According to Stillinger-Weber (force field), ZnCdSeS (space group Pm, #6) has a volume of 23.7 Å³/atom.
At the r2SCAN meta-GGA level, VMoN<sub>2</sub> (space group P-3m1, #164) shows a volume of 9.3 Å³/atom.
At the PET-OMAD-S (machine-learned potential) level, InGaSe<sub>2</sub> (space group I4/mcm, #140) shows a volume of 24.6 Å³/atom.
According to DFT (PBEsol), AuIn<sub>4</sub> (space group Ccce, #68) has a volume of 24.2 Å³/atom.
At the MACE-MPA-0 (machine-learned potential) level, Mg<sub>2</sub>HfTiO<sub>6</sub> (space group R3m, #160) shows a volume of 13.1 Å³/atom.
According to SCC-DFTB (tight binding), hcp Ag has a volume of 19.3 Å³/atom. In experiments on it, the volume is 17.81 Å³/atom (diffraction).
According to PET-OMat-S (machine-learned potential), YSc<sub>4</sub>N<sub>5</sub> (space group C2/m, #12) has a volume of 12.2 Å³/atom.
At the PET-OMat-S (machine-learned potential) level, TiWRu2 (space group P4/mmm) shows a volume of 14.8 Å³/atom.
According to PET-OMat-S (machine-learned potential), β-PtI<sub>2</sub> (space group P2<sub>1</sub>/c, #14) has a volume of 39.7 Å³/atom.
According to r²SCAN+rVV10, W<sub>2</sub>CrMoO<sub>12</sub> (space group Cm, #8) has a volume of 12.0 Å³/atom.
At the DFT (PBE) level, SrPbTiSnO<sub>6</sub> (space group R3m, #160) shows a volume of 13.2 Å³/atom.
According to DFT (PBEsol), ZnCdTi₃O₈ (space group R3m) has a volume of 11.9 Å³/atom.
According to r2SCAN meta-GGA, Ta<sub>3</sub>NbC<sub>3</sub> (space group Cm, #8) has a volume of 12.4 Å³/atom.
According to PET-OMat-S+D3(BJ) (machine-learned potential), MoSeTe (space group P-3m1) has a volume of 22.0 Å³/atom.
According to r2SCAN meta-GGA, AlB<sub>3</sub>As<sub>4</sub> (space group P-43m, #215) has a volume of 16.0 Å³/atom.
At the r²SCAN+D3(BJ) level, 2H-SnS<sub>2</sub> shows a volume of 23.0 Å³/atom.